Lu<sub>2</sub>InGaN<sub>4</sub> (Amm2)
functional: DFT-LDA
Debye temperature from elastic wave velocities: 311.9 K

Mg<sub>3</sub>HgO<sub>4</sub> (P-43m)
functional: SevenNet-0 (machine-learned potential)
V/N: 13.8 A^3/atom

CsRbNa<sub>2</sub>Ti<sub>2</sub>O<sub>6</sub> (Amm2), +3.6% strain applied along the [100] axis
functional: r²SCAN
lattice constant a: 5.789 angstrom
length of lattice vector b: 5.939 angstrom
c: 10.91 angstrom
volumetric mass density: 4.037 g/cm³
average nearest-neighbour interatomic distance: 2.134 angstrom
shortest Cs–neighbor distance in the first coordination shell: 2.963 angstrom

Ag<sub>2</sub>Ga<sub>2</sub>S<sub>3</sub>Te (C2), -3% biaxial strain parallel to (001)
functional: DD-RSH-CAM
calculated VBM–CBM gap: 2.41 eV

HgZn<sub>3</sub>S<sub>4</sub> (P-4m2)
functional: DFT-LDA
formation enthalpy: -0.74 eV/atom

Hf3V2In (Cmmm)
functional: r²SCAN
remark: without LO-TO splitting
maximum zone-center phonon frequency (no LO-TO splitting): 215 1/cm

Mg<sub>3</sub>Zn<sub>3</sub>SnO<sub>8</sub> (C2/m)
functional: rigid-ion Morse (force field)
lowest Γ-point phonon frequency excluding acoustic modes (imaginary reported as negative): 74.90 1/cm

rock-salt lead(II) telluride, +0.75% strain applied along the [110] axis
functional: GFN1-xTB (tight binding)
V/N: 30.2 A^3/atom
measured: unstrained PbTe (Fm-3m): volume = 29.18 Å³/atom (diffraction)

W<sub>2</sub>RhAg (I4/mmm)
functional: SOGGA
formation enthalpy: 0.36 eV/atom

PdCu6Ge (P-6m2)
functional: MACE-MPA-0 (machine-learned potential)
lowest Γ-point phonon frequency excluding acoustic modes (imaginary reported as negative): 87.31 1/cm

Sr<sub>2</sub>AgCuSe<sub>4</sub> (C2/m)
functional: GGA-PBEsol
compression modulus: 42 GPa

monoclinic silver(I) carbonate, -1.5% biaxial strain parallel to (010)
functional: r²SCAN
V/N: 12.3 A^3/atom
measured: unstrained Ag2CO3 (P21/m): volume = 12.57 Å³/atom (diffraction)

Ta2Mo3VC3 (P3m1)
functional: PET-OMAD-S (machine-learned potential)
single-crystal elastic constant C44: 80.48 GPa
Poisson's ratio (Voigt–Reuss–Hill average): 0.311
longitudinal sound velocity v<sub>l</sub> (polycrystalline): 5.950 km/s
transverse elastic wave velocity in the polycrystal: 3.119 km/s
Debye temperature from elastic wave velocities: 448.3 K

TiPd<sub>2</sub>Zn<sub>3</sub> (P4mm)
functional: GGA-PBEsol
net spin moment: 0.09 μB per atom

Cd<sub>6</sub>Ga<sub>2</sub>N (Fm-3m)
functional: PET-OMAD-S (machine-learned potential)
compression modulus: 67 GPa

Ni<sub>7</sub>Ge (Fm-3m), +3.6% biaxial strain parallel to (001)
functional: HSE
net spin moment: 0.70 μB per atom